DFT results

mBEEF predicts that monoclinic Mo3TiSSe7 in Cm, #8 (under 1 GPa) has a density of states within about 0.4 eV of the Fermi energy of 0.320 states/eV per atom.

HSE03 gives monoclinic HgTa2Br6 in C2/m, #12 a calculated band gap of 0.00 eV.

GAM gives rhombohedral Cs3TeO3F3 in R3, #146 a formation enthalpy of -1.93 eV atom⁻¹.

DFT-LDA predicts that orthorhombic GaIn3P4 in Amm2, #38 has a reciprocal of the direction-averaged inverse hole effective mass of 0.108 mₑ.

DFT-LDA gives monoclinic Ir2Cr in C2/m, #12 a formation enthalpy of -0.20 eV atom⁻¹.

vdW-DF3-opt2 gives cubic HfLa in Pm-3m, #221 a V/N of 27.1 Å3/atom.

DSH predicts that hexagonal TlY2CsSe4 in P-6m2, #187 has a calculated minimum direct energy gap of 3.471 eV.

OFR2 gives tetragonal Sc4CPb2 in I4/mmm, #139 a formation enthalpy of -0.74 eV atom⁻¹.

DFT (PBEsol) gives trigonal BeNa2GeP2 in P3m1, #156 a formation enthalpy of -0.36 eV atom⁻¹.

rVV10 gives orthorhombic CO2 in Pnma, #62 (remark: without LO-TO splitting) a highest optical phonon frequency at Γ of 2320 cm-1. As measured, CO2 (alpha-CO2 (cubic), Pa-3) has a highest zone-centre phonon of 2344 cm⁻¹ (film, 65 K, infrared transmission spectroscopy).

hybrid DFT (HSE06) gives MgSnN2O8 in C2/m a V/N of 10.1 Å3/atom.

r2SCAN+D3(BJ) predicts that trigonal SnZrS2Se2 in P3m1, #156 ((0001)-plane biaxial strain: -1.2%) has an electron effective mass m* of 0.44 mₑ.

MACE-MPA-0+D3(BJ) (machine-learned potential) predicts that monoclinic C4H4Cl2HgN2 in C2/c, #15 has a modulus of rigidity (Hill average) of 5.73 GPa, a modulus of elasticity (Hill average) of 15.49 GPa, a ν_H of 0.351, a longitudinal sound speed in the polycrystalline material of 2.802 km/s, a transverse elastic wave velocity in the polycrystal of 1.341 km/s and a θ_D from elastic constants of 185.9 K.

DFT (PBEsol) gives rhombohedral TlInF6 in R-3, #148 a V/N of 15.6 Å3/atom.

PET-OMAD-S (machine-learned potential) gives trigonal PbBa2S3 in P-3m1, #164 an elastic tensor component C44 of 36.03 GPa, a ν_H of 0.285, a longitudinal sound speed in the polycrystalline material of 3.845 km/s, a transverse elastic wave velocity in the polycrystal of 2.109 km/s and a θ_D from elastic constants of 225.6 K.

MS1 gives MgGa2SnN4 in Fmm2 an onset energy of strong light absorption (abs. coeff. 10/μm) of 3.045 eV, a spectral reflectance at 589 nm of 18.74 %, a n at 589 nm of 2.498, a k (589 nm) of 0.247, a n at 193 nm of 2.601 and a k (193 nm) of 1.089.

hybrid DFT (HSE06) predicts that orthorhombic Cr2Nb2TaN5 in Imm2, #44 has a density of states within about 0.2 eV of the Fermi energy of 0.296 states/eV per atom, a spin polarization around the Fermi energy of -9.94 % and a largest single-site spin moment (m_max) of 2.586 μB.

DFT (r2SCAN) gives tetragonal MgCaRb2Sb2 in P-4m2, #115 (+0.5% [001] uniaxial strain) a strain-induced change in total energy of 0.067 meV/atom and a σ (uniaxial, tension positive) of 0.128 GPa.

hybrid DFT (HSE06) gives Pb4MgS3Se2 in I4mm a calculated minimum direct energy gap of 1.255 eV.

DFT (r2SCAN) gives YVS4 in I41/a a formation enthalpy of -1.35 eV atom⁻¹.

DFT-LDA gives hexagonal Al3Ir2RuSc3 in P-62m, #189 (-3.6% [0001] uniaxial strain) a V/N of 15.7 Å3/atom.

DFT (r2SCAN) predicts that orthorhombic PdPtSi in Amm2, #38 (uniaxial strain ∥ [100]: +3%, transverse dimensions constant) has a density of states within about 0.2 eV of the Fermi energy of 0.217 states/eV per atom, a strain-induced change in total energy of 8.157 meV/atom and a σ (uniaxial, tension positive) of 5.949 GPa.

hybrid DFT (HSE06) gives orthorhombic Ga2Rh2U in Fmmm, #69 a magnetic moment per atom of 0.00 μ_B/atom.

DFT (PBEsol) predicts that YScInN3 in Imm2 (+0.75% uniaxial strain along [001]) has a strain-induced change in total energy of 0.573 meV/atom and a σ (uniaxial, tension positive) of 2.065 GPa.